Co2LiGe [Fm-3m] by PBEsol+SOC -> computed electronic band gap 0.00 eV
CuPt-ordered Al$_{0.5}$Ga$_{0.5}$As by TM -> computed electronic band gap 1.15 eV
GaInV$_{4}$C$_{2}$ [P-6m2, hexagonal], 1 + 1 superlattice by BLYP -> computed electronic band gap 0.00 eV
CdZnK$_{2}$F$_{6}$ [P4/mmm, tetragonal], 2 + 2 superlattice by PBEsol+D3(BJ) -> computed electronic band gap 2.83 eV
silicon disulfide (SiS$_{2}$), 2D form, two layers, parallel, S over S by rVV10 -> computed electronic band gap 1.27 eV
SnSi$_{2}$Ge$_{2}$C [Pm, monoclinic], 1 + 1 superlattice by DFT-PBEsol -> computed electronic band gap 0.00 eV
SiGeSe$_{2}$S$_{2}$ [P2$_{1}$, monoclinic], 2 + 2 superlattice by GLLB-SC -> computed electronic band gap 3.25 eV
Hg5ZnSeSTe4 [P3m1], 2 + 2 superlattice by DFT-r2SCAN -> computed electronic band gap 0.00 eV
Sn$_{4}$RbCs$_{3}$Sb$_{4}$ [Cm, monoclinic] by DFT-r2SCAN -> computed electronic band gap 0.42 eV
A15 IrV$_{3}$ by OFR2 -> computed electronic band gap 0.00 eV; vs measured: band gap 0 eV (A15, a metal, no gap)
neptunyl fluoride (NpO$_{2}$F$_{2}$), 2D form, two layers, parallel, O over F by r2SCAN+rVV10 (remark: doubtful) -> computed electronic band gap 0.00 eV
ordered Sc$_{0.5}$In$_{0.5}$N [P-42$_{1}$m, tetragonal], 2 + 2 superlattice by GAM -> computed electronic band gap 1.57 eV
NbN [P-62m] by DFT-PBEsol -> computed electronic band gap 0.00 eV; vs measured: NbN (δ, cubic, Fm-3m): band gap 0 eV (a metal, no gap)
ZrS2 [Fm-3m] by DFT-HSE06 -> computed electronic band gap 0.60 eV; vs measured: ZrS2 (1T, P-3m1): band gap 1.7 eV
LaCoIn2Bi [P4/mmm] by MVS -> computed electronic band gap 0.00 eV
CaCdO2 [P4/nmm], 4 + 4 superlattice by GW (G0W0 from r2SCAN) -> computed electronic band gap 1.82 eV; vs measured: Cd0.5Ca0.5O (alloy, Fm-3m): optical gap 2.83 eV
RhMn$_{3}$Ti$_{4}$ [P4/mmm, tetragonal] by DFT (LDA) -> computed electronic band gap 0.00 eV
CaSrNa$_{2}$Sb$_{2}$ [P-4m2, tetragonal], 1 + 1 superlattice by M05 -> computed electronic band gap 3.38 eV
PbBa$_{8}$GeP$_{2}$ [P4/mmm, tetragonal], 1 + 1 superlattice by r2SCAN+SOC -> computed electronic band gap 0.00 eV
V6GaNi [Pm-3], 1 + 1 superlattice by DFT-r2SCAN -> computed electronic band gap 0.00 eV
MnWTi [I4mm, tetragonal] by optB86b-vdW -> computed electronic band gap 0.00 eV
CuNiPtFe [I-4m2, tetragonal] by DFT-r2SCAN -> computed electronic band gap 0.00 eV
Mn$_{2}$SSe$_{2}$, 2D form, two layers, turned 180°, Se over Se by PBEsol+DMFT -> computed electronic band gap 0.00 eV
Ir$_{7}$Ni$_{2}$CoFe$_{2}$ [Cmm2, orthorhombic], 2 + 2 superlattice by HSEsol -> computed electronic band gap 0.00 eV
L12 Rh$_{3}$Ti by DFT-HSE06 -> computed electronic band gap 0.00 eV; vs measured: band gap 0 eV (a metal, no gap)
ZnCdS2 [P4/mmm], 3 + 3 superlattice by DFT-HSE06 -> computed electronic band gap 0.73 eV
TiWTa$_{2}$ [P4/mmm, tetragonal] by WC -> computed electronic band gap 0.00 eV
BiZnCaH [P3m1, trigonal] by r2SCANh -> computed electronic band gap 1.42 eV
Ga4Se4TeS [Imm2], 1 + 1 superlattice by DFT-PBEsol -> computed electronic band gap 1.59 eV
ZnSbP [R3m, rhombohedral] by MS0 -> computed electronic band gap 0.00 eV
Fe$_{2}$CoMn [P4/mmm, tetragonal], 1 + 1 superlattice by PBEsol+DMFT -> computed electronic band gap 0.00 eV
PdNb [P4/nmm, tetragonal] by DFT-r2SCAN -> computed electronic band gap 0.00 eV